Computed values

| Crystal | Space group | System | experiment | Method | Result |
|---|---|---|---|---|---|
| alpha-InCl | P2_13 | - | volume 29.56 Å³/atom (diffraction) | AM05 | mean atomic volume 28.9 Å^3/atom |
| Ba4Au3Ge20 | Pm-3n | - | a = 10.797 Å (clathrate type I, 298 K) | PBE+D3 | lattice parameter along the a axis 10.830 Å |
| ZnBi2B2O7 | Pba2 | - | a = 10.823, b = 11.016, c = 4.884 Å (293 K, diffraction, on the paper's own axes) | r2SCAN | lattice parameter along the a axis 10.838 Å; unit cell dimension b 11.012 Å; c-axis length 4.907 Å |
| B1 MgS | - | - | zone-centre TO phonon 251 cm⁻¹ (NaCl type) | optB88-vdW | zone-center TO phonon frequency 228 1/cm |
| RhSi | P2_1/c | - | RhSi (P213): formation enthalpy -122.17 kJ/mol | r²SCAN+rVV10 | enthalpy of formation -0.83 eV atom⁻¹ |
| Pb | Fm-3m | - | bulk modulus 46 GPa (fcc, 298 K) | HSE06+D3 | bulk elastic modulus 55 GPa |
| ZrCl4 | P2/c | - | a = 6.361, b = 7.407, c = 6.256 Å (X-ray diffraction, on the paper's own axes) | LDA | lattice parameter along the a axis 6.144 Å; unit cell dimension b 7.147 Å; c-axis length 6.074 Å; interaxial angle β 109.17 ° |
| cuprostibite (Cu2Sb) | - | - | volume 16.28 Å³/atom (diffraction) | PBEsol | mean atomic volume 15.8 Å^3/atom |
| K2O2 | Cmce | - | formation enthalpy -494.1 kJ/mol (298.15 K) | revTPSS | enthalpy of formation -1.07 eV atom⁻¹ |
| HgSO4 | Pmn2_1 | - | band gap 4.13 eV (298 K, UV-Vis-NIR transmittance) | vdW-DF3-opt2 | theoretical Eg 1.40 eV |
| hexagonal WC | - | - | bulk modulus 383 GPa (ceramic, hot-pressed, 2.8 wt% W2C, about 1% porosity) | r²SCAN+D4 | bulk elastic modulus 410 GPa |
| stephanite (Ag5SbS4) | - | using the r²SCAN-relaxed structure | band gap 1.6 eV (stephanite) | HISS | theoretical Eg 2.03 eV |